{"compound": "MgCd2S3", "space_group": "Imm2", "method": "r²SCAN", "electron DOS effective mass [mₑ]": 0.22, "N_C (300 K) [cm^-3]": 2.5e+18, "energy separation to the next conduction band [eV]": 2.68, "hole mass [mₑ]": 0.97, "m*_DOS,h [mₑ]": 1.6, "effective density of states for holes at room temperature [cm^-3]": 5.2e+19}
{"compound": "Na3Mg2RhO6", "space_group": "C2/m", "method": "HSE06", "theoretical E_g (direct) [eV]": 1.54}
{"compound": "Y2ZrGe2", "space_group": "P4/mbm", "method": "r²SCAN", "d_NN(Ge–Ge) [angstrom]": 2.61, "Zr–Ge nearest-neighbor distance [angstrom]": 2.92, "Y–Ge nearest-neighbor distance [angstrom]": 2.96}
{"compound": "Cs3Sc3TiS8", "space_group": "R-3m", "method": "r²SCAN+rVV10", "Ti–S nearest-neighbor distance [angstrom]": 2.48, "Sc–S nearest-neighbor distance [angstrom]": 2.57, "Cs–S nearest-neighbor distance [angstrom]": 3.40}
{"compound": "HfZnGa", "space_group": "C2/m", "method": "r²SCAN", "volume [Å³/atom]": 16.6}
{"compound": "Tc2O7", "space_group": "Pbca", "method": "r²SCAN+rVV10", "volume [Å³/atom]": 14.5, "observed": "volume 15.97 Å³/atom (diffraction)"}
{"compound": "Ba2CmF8", "space_group": "C2/m", "method": "r²SCAN shifted to the HSE06 gap", "refractive index n (λ → ∞)": 1.69, "optical dielectric constant": 2.85, "index of refraction n for 589 nm light": 1.79, "Δn (long-wavelength limit)": 0.075, "Δn at 589 nm": 0.133, "direct absorption edge (α = 1 μm⁻¹) [eV]": 2.51}
{"compound": "Cu3Rh3Se8", "space_group": "R-3m", "method": "r²SCAN", "enthalpy of formation [eV per atom]": -0.38}
{"compound": "FeAl2S4", "space_group": "I-42m", "method": "r²SCAN", "theoretical VBM–CBM gap [eV]": 1.07}
{"compound": "NaAlSe2", "space_group": "C2/c", "method": "HSE06", "theoretical VBM–CBM gap [eV]": 3.35}
{"compound": "ZnGa8Al2", "space_group": "P4/mmm", "method": "r²SCAN", "Zn–Ga nearest-neighbor distance [angstrom]": 2.63, "d_NN(Ga–Ga) [angstrom]": 2.76, "Ga–Al nearest-neighbor distance [angstrom]": 2.82}
{"compound": "Ta4AlGe", "space_group": "I422", "method": "r²SCAN", "K_0 [GPa]": 204}
{"compound": "Y2Sc2Ge2C", "space_group": "I4/mmm", "method": "r²SCAN", "theoretical VBM–CBM gap [eV]": 0.00}
{"compound": "CsBiZn2Cl8", "space_group": "R-3", "method": "r²SCAN+rVV10", "CBM effective mass [mₑ]": 0.93}
{"compound": "NpSe2Br2", "space_group": "C2/m", "method": "r²SCAN+rVV10 shifted to the HSE06 gap", "refractive index n (λ → ∞)": 2.45, "optical dielectric constant": 6.00, "index of refraction n for 589 nm light": 2.35, "Δn (long-wavelength limit)": 0.137, "Δn at 589 nm": 0.530, "direct absorption edge (α = 1 μm⁻¹) [eV]": 1.57}
{"compound": "La2RuZnC", "space_group": "P4/mmm", "method": "r²SCAN", "enthalpy of formation [eV per atom]": -0.32}
{"compound": "Na2MoS4", "space_group": "P2_1/m", "method": "r²SCAN+rVV10 shifted to the HSE06 gap", "theoretical blueshift of the absorption onset from the bandgap [eV]": 0.32, "direct absorption edge (α = 10 μm⁻¹) [eV]": 2.53, "optical absorption coefficient for vertical transitions at a wavelength of 589 nm [per μm]": 0.013, "ideal solar cell efficiency η (thickness L = 0.5 μm, direct absorption) [%]": 14.5}
{"compound": "Y2(CN2)NCl", "space_group": "Cmmm", "method": "r²SCAN", "carbon electric field gradient (V_zz) [×10²¹ V/m²]": -4.13, "asymmetry parameter of the electric field gradient at C": 0.03, "chlorine electric field gradient (V_zz) [×10²¹ V/m²]": 1.71, "asymmetry parameter of the electric field gradient at Cl": 0.44, "modulus of the chlorine nuclear quadrupole coupling e²Qq/h [MHz]": 3.38, "highest ν_NQR(Cl) [MHz]": 1.74}
{"compound": "CaLa5Mg6", "space_group": "Cmmm", "method": "r²SCAN", "Ca–Mg nearest-neighbor distance [angstrom]": 3.42, "La–Mg nearest-neighbor distance [angstrom]": 3.43}
{"compound": "Ca2PdGa6", "space_group": "C2/m", "method": "r²SCAN", "Im ε_inter at ħω = 0.5 eV": 54, "Im ε_inter at ħω = 0.75 eV": 53, "Im ε_inter at ħω = 1 eV": 44, "Im ε_inter at ħω = 1.25 eV": 39, "Im ε_inter at ħω = 1.5 eV": 33, "Im ε_inter at ħω = 2 eV": 27}
{"compound": "GaCrRuO6", "space_group": "P4_2nm", "method": "r²SCAN+U", "CBM effective mass [mₑ]": 3.70}
{"compound": "Mg7Sn5", "space_group": "C2/m", "method": "r²SCAN", "Sn 5s electron count per atom (filled states)": 1.7, "occupied Sn 5s band center relative to the Fermi level [eV]": -7.42, "Sn 5p electron count per atom (filled states)": 3.9, "occupied Sn 5p band center relative to the Fermi level [eV]": -2.38}
{"compound": "Ca2Au7Zn", "space_group": "P-4m2", "method": "r²SCAN", "second-order elastic constant C11 [GPa]": 95.3, "second-order elastic constant C12 [GPa]": 87.9, "second-order elastic constant C13 [GPa]": 82.5, "second-order elastic constant C33 [GPa]": 155, "second-order elastic constant C44 [GPa]": 3.1, "second-order elastic constant C66 [GPa]": 34.6}
{"compound": "Pt2Zn3Sn2", "space_group": "P6_3/mmc", "method": "r²SCAN", "CIE 1976 lightness": 79, "CIELAB a*": 3, "CIELAB yellow-blue coordinate b*": 0.00, "chroma C*": 3}